First-principles data

At the HSE06 level, Hf2V3NbN6 (P-6m2) (remark: doubtful: it includes the strain energy of another functional's geometry) shows a formation energy from the elements of -1.22 eV atom⁻¹.
According to HSE06, Ir3NbSi4 (R3, #146) has a formation energy from the elements of -0.61 eV atom⁻¹.
At the PBEsol level, Mg4OTe7 (R3, #146) shows a directionally averaged hole effective mass (harmonic mean) of 0.387 mₑ and a frequency of the highest optical mode at Γ in the computed cell of 399.2 1/cm.
According to PBEsol, palmierite-type Ba3Nb2O8 (-1.6% biaxial strain in the (0001) plane) has a strain energy Es of 2.670 meV atom⁻¹ and a mean in-plane stress σ∥ (positive = tensile) of -1.610 GPa.
At the PET-OMAD-S (machine-learned potential) level, AlLiS2 (P-3m1, #164) shows a polycrystalline shear modulus in the Voigt-Reuss-Hill approximation of 40.42 GPa, a Hill-averaged Young's modulus of 100.1 GPa, an elastic stiffness c11 of 157.6 GPa, an elastic stiffness c12 of 44.73 GPa, an elastic stiffness c13 of 17.02 GPa and an elastic stiffness c33 of 115.2 GPa.
At the PBEsol level, CsRbSeZn (F-43m, #216) shows an average volume per atom of 35.0 Å³/atom.
At the r2SCAN level, Al2Hf (P6/mmm, #191) shows an electronic DOS in a window of about ±0.4 eV centered on the Fermi energy of 0.460 states/eV per atom and a frequency of the highest optical mode at Γ in the computed cell of 432.3 1/cm.
At the MS1 level, GeLa2MgO6 (C2/m, #12) shows an electron band mass of 0.69 mₑ.
According to r2SCAN, AgSr2 (I4/mmm, #139) (on the lattice of Ba2Ag) has a mean magnitude of the group velocity on the Fermi surface of 4.202 10⁵ m/s, a free-carrier plasma energy averaged over all directions of 4.139 eV, an unscreened plasma energy in the basal plane of 4.067 eV, a c-axis Drude plasma frequency of 4.279 eV, a direction-averaged ρλ of 16.28 10⁻¹⁶ Ω m² and a (ρλ)_ab of 16.18 10⁻¹⁶ Ω m².
According to LDA, rock-salt OSr (-0.5% uniaxial strain along [110]) has a strain energy Es of 0.234 meV atom⁻¹ and a tension-positive uniaxial stress of -0.768 GPa.
At the vdW-DF2 level, CGeSi6 (P-42m, #111) (on the lattice of SnSi6C) shows an electronic DOS in a window of about ±0.2 eV centered on the Fermi energy of 0.040 states/eV per atom.
At the LDA level, TiNiIrSn (I-4m2) (on the lattice of TiIrRhSn) shows a magnetic moment of 0.00 Bohr magnetons per atom.
According to MACE-MPA-0 (machine-learned potential), AcK2LuSe4 (P2/m, #10) (remark: without LO-TO splitting) has a highest phonon wavenumber at q = 0 (without LO–TO splitting) of 156 1/cm.
At the HSEsol level, GaO2Rb (I-42d, #122) shows an average volume per atom of 15.9 Å³/atom.
According to LAK, Al3W2 (P4/m, #83) has an electronic DOS in a window of about ±0.2 eV centered on the Fermi energy of 0.548 states/eV per atom.
At the r2SCAN level, LuYO4 (Cm) shows an average volume per atom of 12.5 Å³/atom.
According to HSE06, AlGa3NSb3 (Pmm2, #25) has an electronic DOS in a window of about ±0.2 eV centered on the Fermi energy of 0.056 states/eV per atom.
According to r2SCAN, VMoN (P31m) has an electronic DOS in a window of about ±0.2 eV centered on the Fermi energy of 0.748 states/eV per atom.
According to TM, O2PdRb2 (Immm, #71) has an average volume per atom of 17.7 Å³/atom.
According to HSE06, Au2LaZn2 (I4/mmm, #139) (+1% uniaxial strain along [001]) has a calculated bandgap of 0.00 eV.
According to LDA, MgScSe2 (P4/mmm, #123) has an electronic DOS in a window of about ±0.2 eV centered on the Fermi energy of 0.390 states/eV per atom and a mean magnitude of the group velocity on the Fermi surface of 6.066 10⁵ m/s.
At the HSE06 level, AgInSn2 (P4/mmm, #123) shows an average volume per atom of 24.7 Å³/atom.
In experiments on Cl3CsIn (charge-ordered distorted double perovskite, I4/m), the optical gap is 2.9 eV (300 K, optical absorbance in diamond anvil cell). At the PBEsol level, Cl3CsIn (Fm-3m, #225) shows a calculated bandgap of 1.21 eV.
According to HSE06, Be2P2Sr (I4/mmm, #139) has a formation energy from the elements of -0.80 eV atom⁻¹.
At the AM05 level, Au2PtTi (Cmcm, #63) (remark: doubtful: it includes the strain energy of another functional's geometry) shows a formation energy from the elements of -0.45 eV atom⁻¹.
At the optB86b-vdW level, NbPdGa (P63/mmc) shows a formation energy from the elements of -0.44 eV atom⁻¹.
According to HLE16, FrK4Br5 (Immm) (+1.2% uniaxial strain along [010]) has an average high-frequency dielectric constant of 2.084 and a direction-averaged n(0) of 1.444.
According to LDA (VWN), δ-NbNi3 (-0.8% biaxial strain in the (010) plane) has an electronic DOS in a window of about ±0.2 eV centered on the Fermi energy of 0.655 states/eV per atom.
According to MACE-MPA-0 (machine-learned potential), LaLuSi2O7 (C2) has an average volume per atom of 13.6 Å³/atom.
According to PET-MAD-S 1.6 (machine-learned potential), MgLa2 (Cmcm) (remark: doubtful: it relaxed to a cell whose proportions differ from the given one's by over 8%) has an average volume per atom of 32.7 Å³/atom.
According to optB88-vdW, N4Nb3Zr3 (R32, #155) (on the lattice of Zr3Mo3N4) has an electronic DOS in a window of about ±0.2 eV centered on the Fermi energy of 0.527 states/eV per atom.
At the PBEsol level, RbLi2AsBr6 (R-3) shows a static dielectric constant ε0 of 10.0.